DFT results

1. LiLa2NbO6 (R3): GGA-PBEsol a-axis length 5.657 angstrom, c-axis length 13.40 angstrom, crystal density 6.350 g/cm^3, average distance from each atom to its closest neighbor 2.062 angstrom
2. Fe5Al2 (R-3m): EAM (force field) frequency of the lowest Γ-point optical mode (negative values denote imaginary frequencies) 155.9 cm^-1
3. B5N4Sb (Imm2): PET-MAD-S 1.6 (machine-learned potential) (remark: without LO-TO splitting) top zone-centre optical mode 1080 cm^-1
4. SrSn2Se3 (Immm): PET-OMAD-S (machine-learned potential) frequency of the lowest Γ-point optical mode (negative values denote imaginary frequencies) -28.20 cm^-1
5. La4PTe3 (I4/mmm): HSE06 hybrid DFT theoretical band gap 0.00 eV
6. V5Ir (Cmmm): PET-OMAD-S (machine-learned potential) VRH shear modulus G 78.54 GPa, modulus of elasticity (Hill average) 209.8 GPa, VRH Poisson's ratio 0.336, polycrystalline longitudinal sound velocity 5.776 km/s, polycrystalline shear wave velocity 2.872 km/s, elastic-constant Debye temperature TD 408.2 K
7. C10H4Cl4N2O2 (C2/c), at 3 GPa: rVV10 average volume per atom 11.5 Å3/atom [expt.: C10H4Cl4N2O2 (C2/c) at ambient pressure: volume 13.57 Å³/atom (173 K, diffraction)]
8. Pb4V3O10 (I4/mmm): SevenNet-0 (machine-learned potential) frequency of the lowest Γ-point optical mode (negative values denote imaginary frequencies) -50.54 cm^-1
9. Sc3Ir2Zn (P4/mmm): HSE06 hybrid DFT theoretical band gap 0.00 eV
10. CdSiAs2 (Ama2): r2SCAN meta-GGA crystal density 4.924 g/cm^3, average distance from each atom to its closest neighbor 2.411 angstrom, a-axis length 8.308 angstrom, unit-cell edge length b 8.340 angstrom, c-axis length 11.31 angstrom, mean bond length between the Si site and its 4 nearest neighbours 2.428 angstrom [expt.: CdSiAs2 (chalcopyrite, I-42d): density 5.12 g/cm³ (from lattice constants)]
11. Ti2Co3Ag2 (R3m): GGA-PBEsol density of states within about 0.2 eV of the Fermi energy 1.166 states/eV per atom, largest atomic spin magnetic moment 1.808 Bohr magnetons
12. Ba2Mg4CoPt (Pm): GGA-PBEsol a-axis length 8.660 angstrom, unit-cell edge length b 8.123 angstrom, c-axis length 8.666 angstrom, crystal density 5.171 g/cm^3, average distance from each atom to its closest neighbor 2.824 angstrom, lattice angle β of the conventional cell 98.51 deg
13. NbRu5C4 (P4/mmm): r2SCAN meta-GGA (remark: doubtful) density of states within about 0.2 eV of the Fermi energy 0.593 states/eV per atom
14. ordered Co3Al2.5Ga1.5 (Pm): r2SCAN meta-GGA a-axis length 6.816 angstrom, unit-cell edge length b 3.997 angstrom, c-axis length 6.925 angstrom, crystal density 6.529 g/cm^3, average distance from each atom to its closest neighbor 2.405 angstrom, lattice angle β of the conventional cell 109.8 deg
15. La2MnO4 (I4/mmm): GGA-PBEsol ΔHf -2.85 eV per atom
16. Sc3ZrRu4 (C2/m): MACE-MPA-0 (machine-learned potential) (remark: without LO-TO splitting) top zone-centre optical mode 239 cm^-1